Simulation summary

crystal & space group & case & observed & functional & remark & result \\
\hline
zinc-blende CdTe & F-43m & at 1.5 GPa & CdTe (F-43m) at ambient pressure: electron mass = 0.11 m_e (298 K) & LAK & - & average electron effective mass 0.10 m₀ \\
ordered Si$_{0.875}$Ge$_{0.125}$ & P-43m, No. 215 & - & - & PBEsol & - & Hill-averaged shear modulus G$_{H}$ 60.32 GPa; Young's modulus (Voigt–Reuss–Hill average) 148.1 GPa; maximum phonon frequency at Γ (simulation cell) 497.8 cm⁻¹; ΔE$_{mix}$ vs. Fd-3m Ge and Fd-3m Si 5.079 meV atom⁻¹; VRH Poisson's ratio 0.228; empirical Vickers hardness estimate 9.108 GPa \\
NaNCO & R3m, No. 160 & (0001) plane strained biaxially by +1% & - & r2SCAN & - & average electron effective mass 0.63 m₀ \\
TiGe3 & I4/mmm & on the lattice of TiGa3 & - & PBEsol & - & basal-plane ρλ 8.906 10⁻¹⁶ Ω m²; ρλ product along [001] 10.04 10⁻¹⁶ Ω m² \\
Mo3Ag & Pm-3n & - & - & LDA & - & calculated energy band gap 0.00 eV \\
B$_{2}$PSb & P-4m2, No. 115 & at a pressure of 2 GPa & - & PBEsol & - & min. optical phonon freq. at Γ (imag. as negative) 199.5 cm⁻¹; average lattice thermal conductivity at 300 K 204.9 W/(m K); κ$_{L}$ perpendicular to c at 300 K 233.8 W/(m K); κ$_{ph}$ ∥ c at 300 K 147.1 W/(m K); isotropic average of the lattice thermal conductivity tensor at 300 K in the absence of isotopic disorder 269.4 W/(m K) \\
MoSiC$_{2}$ & P-4m2, No. 115 & - & - & PBEsol & - & single-crystal elastic constant C13 185.0 GPa; single-crystal elastic constant C33 346.1 GPa; single-crystal elastic constant C44 56.14 GPa; ħω_p (directional average) 5.442 eV; intraband plasma frequency ω$_{p}$ (E ∥ ab) 5.684 eV; ħω_p,c 4.923 eV \\
Ga2AlPSb2 & I-4m2 & - & - & WC & - & average electron effective mass 0.18 m₀ \\
AuCu3-type YIn3 & Pm-3m & -1.5% biaxial strain in the (001) plane & - & WC & - & average DOS within approximately ±0.2 eV of the Fermi level 0.446 states/eV per atom \\
zinc germanium dinitride & R-3m, No. 166 & -3.6% equibiaxial strain in (0001), other strain components zero & unstrained ZnGeN2 (Pna21): band gap = 3.2 eV (powder, diffuse reflectance at room temperature) & PBE0@PBE & - & calculated energy band gap 3.08 eV \\
InSn3 & I4/mmm & - & - & r2SCAN+rVV10 & - & calculated energy band gap 0.00 eV \\
BaSi$_{4}$ & I4/mmm, No. 139 & - & - & RPBE & - & volume per atom 22.7 Å³ per atom \\
rock-salt lead monoselenide & Fm-3m, No. 225 & uniaxially strained by -3% along [001] & unstrained PbSe (Fm-3m): band gap = 0.26 eV (295 K, optical absorption edge) & LDA & - & calculated energy band gap 0.00 eV \\
Cu$_{2}$TlSe$_{2}$ & I4/mmm, No. 139 & - & - & PBEsol & - & average DOS within approximately ±0.2 eV of the Fermi level 0.450 states/eV per atom; Hill-averaged shear modulus G$_{H}$ 19.86 GPa; Young's modulus (Voigt–Reuss–Hill average) 52.13 GPa; single-crystal elastic constant C11 82.57 GPa; single-crystal elastic constant C12 32.42 GPa; single-crystal elastic constant C13 32.04 GPa \\
omega-phase titanium & - & at a pressure of 6 GPa & Ti (P63/mmc) at ambient pressure: volume = 17.66 Å³/atom (diffraction) & PBEsol & - & volume per atom 15.6 Å³ per atom \\
CsCl-type PdMg & - & - & - & PBE & doubtful & mean magnitude of the group velocity on the Fermi surface 6.241 10⁵ m/s \\